Simulation summary

GLLB-SC predicts that rutile SnO2 [P42/mnm] (at 1.5 GPa) has a computed bandgap of 3.1 eV. In the lab, SnO2 (P42/mnm) shows a band gap of 3.5 eV (n-type electrode).
DFT-HSE06 gives trigonal Al2PAs [P3m1, trigonal] a computed bandgap of 2.4 eV.
GLLB-SC predicts that CdSc2Se4 [I-4] has a computed bandgap of 3.6 eV.
DFT (LDA) gives cubic InCu2Y [Fm-3m, cubic] (keeping the YAg2In lattice) a computed bandgap of 0.0 eV.
DFT-HSE06 predicts that AlN (under 2 GPa) has a computed bandgap of 5.7 eV. As measured, AlN (2H, P63mc) at ambient pressure has a band gap of 6.2 eV (direct).
DFT-PBEsol gives CaTl [Pm-3m] (on the lattice of CaHg) a computed bandgap of 0.0 eV.
DFT (LDA) predicts that orthorhombic ZrHfCo4Si4 [Cmmm, orthorhombic] has a computed bandgap of 0.0 eV.
LDA+SOC gives trigonal Ga3Ni2 [P-3m1, trigonal] (+2% biaxial strain parallel to (0001), zero out-of-plane strain) a computed bandgap of 0.0 eV.
DFT-PBEsol gives Rh3Ag [P4/mmm] a computed bandgap of 0.0 eV.
DFT-PBE predicts that Ruddlesden-Popper Sr2TiO4 [I4/mmm] has a computed bandgap of 2.1 eV. In the lab, it shows a band gap of 3.52 eV (powder, 295 K, diffuse reflectance).
HSE06@PBE gives tetragonal Al2GaSb2As [I-4m2, tetragonal] a computed bandgap of 1.1 eV.
DFT-r2SCAN predicts that rhombohedral HfSiC2 [R3m, rhombohedral] has a computed bandgap of 1.5 eV.
GW (G₀W₀@PBE) gives InP a computed bandgap of 1.2 eV. In the lab, it shows a band gap of 1.35 eV (300 K).
revPBE gives ZnTe (biaxial ε_∥ = +0.8%, (001) plane) a computed bandgap of 1.0 eV. In experiments on unstrained ZnTe (cubic, F-43m), the band gap is 2.26 eV (300 K).
HSE06@PBE predicts that trigonal Zn2SrN2 [P-3m1, trigonal] has a computed bandgap of 1.8 eV. In experiments on Zn2SrN2 (P-3m1), the band gap is 1.6 eV (powder).
WC gives rhombohedral Al4C3 a computed bandgap of 1.3 eV. When it is measured, the band gap is 2.3 eV (single crystal, optical absorption).
PBE+SOC predicts that tetragonal Ni2CaSi2 [I4/mmm, tetragonal] has a computed bandgap of 0.0 eV.
GW (G₀W₀@PBE) gives trigonal AlScN2 [P3m1, trigonal] (keeping the ScGaN2 lattice) a computed bandgap of 4.3 eV.
PW91+SOC gives tetragonal ScInN2 [P-4m2, tetragonal] a computed bandgap of 1.3 eV.
DFT-PBEsol predicts that D022 Al3Ti [I4/mmm, tetragonal] (+1.6% [001] uniaxial strain, lateral dimensions fixed) has a computed bandgap of 0.0 eV. Experiment gives unstrained Al3Ti (phase not stated) a band gap of 0 eV (metallic, no gap).
DFT-HSE06 gives rock-salt CaS (under 4 GPa) a computed bandgap of 3.4 eV. In the lab, CaS (Fm-3m) at ambient pressure shows a band gap of 4.4 eV (indirect).
DFT (LDA) predicts that O3-NaScO2 [R-3m] (at 8 GPa) has a computed bandgap of 4.0 eV.
revPBE predicts that trigonal TaZrCN [P3m1, trigonal] has a computed bandgap of 0.0 eV.
DFT-PBE predicts that cubic GaAlAu [F-43m, cubic] has a computed bandgap of 0.0 eV.